Simulation summary

r2SCAN meta-GGA gives a neutral Hf vacancy in rock salt hafnium nitride [#225] (simulation box of 32 atoms) a mean radial shift ⟨Δr⟩ of the defect's first neighbours (negative if inward) of 0.061 Å and a max. displacement of host atoms of 0.061 Å.

HSE03 gives the (11-20) surface of Li2NbBiO6 [R-3] (7.8 Å film) an electron affinity of 5.76 eV.

DFT (PBE) predicts that a neutral Al vacancy in InGaAlSb3 [P3m1] (24-atom cell) has a calculated HOMO-LUMO energy gap ΔE_HL of 0.000 eV.

DFT (PBE) gives the zinc silicon nitride(11-20) surface [#160] (film thickness 7.7 Å) an electron affinity of 4.32 eV.

In the lab, Si3N4 (amorphous) shows a band gap of 5.0 eV (298 K). DFT-LDA predicts that β-silicon nitride has a calculated band gap of 4.20 eV.

Measurements on MoS1.5Se0.5 (alloy, P63/mmc) find an optical gap of 1.79 eV (1 layer, photoluminescence). TPSS gives Ta incorporated on the Mo sublattice (site 4 of 4) in ordered MoS1.5Se0.5 [#8] (x_Ta = 25%) a calculated max. energy gap near E_F of 0.347 eV and a calculated HOMO-LUMO energy gap ΔE_HL of 0.000 eV.

revPBE gives the (110) surface of CuAlTe2 [I-42d] (8.6 Å film) an electron affinity of 3.66 eV.

WC predicts that a sheet of HfSnS4 has a density of states N(E) averaged over approximately E_F ± 0.4 eV of 0.086 states/eV per atom.

DFT (PBEsol) predicts that GeHf3O8 [#115] has a cell parameter a of 6.142 Å, a c-axis length of 8.692 Å, a theoretical density of 3.727 g/cm³, a nearest-neighbor distance averaged over all atoms of 1.849 Å and a mean interatomic distance between hafnium and its 4 nearest neighbouring atoms of 1.928 Å.

DFT (PBEsol) predicts that the (0001) surface of RuIr2 [P-3m1] (13.4 Å film) has a density of states N(E) averaged over approximately E_F ± 0.2 eV of 1.090 states/eV per atom.

DFT (PBEsol) predicts that the (0001) surface of C40 VSi2 [P6222] (6.3 Å film) has an E_surf of 2.39 J m-2.

DFT (PBE) gives the CoPdSi2(1 0 0) surface [#4] (film thickness 4.6 Å) a WF of 4.71 eV.

PET-MAD-S 1.6 (machine-learned potential) gives sodium tetrafluoroaurate [#140] an E_form of -1.92 eV/atom.

rev-vdW-DF2 gives a neutral C vacancy in Hf4CN3 [#65] (simulation box of 32 atoms) a density of states N(E) averaged over approximately E_F ± 0.4 eV of 0.282 states/eV per atom.

PET-OMat-S (machine-learned potential) gives ordered Hg0.5Zn0.5Te [#115] an average volume per atom of 33.1 Å³/atom.

r2SCAN meta-GGA predicts that a neutral S vacancy (next to 3 Cd and 1 Hg) in CdHgZnS3 [#156] (24-atom supercell, +2% in-plane biaxial strain, (0001)-oriented in the ordered crystal's frame, pure-element reservoirs) (remark: doubtful: it includes the strain energy of another functional's geometry) has an E_f of 2.33 eV.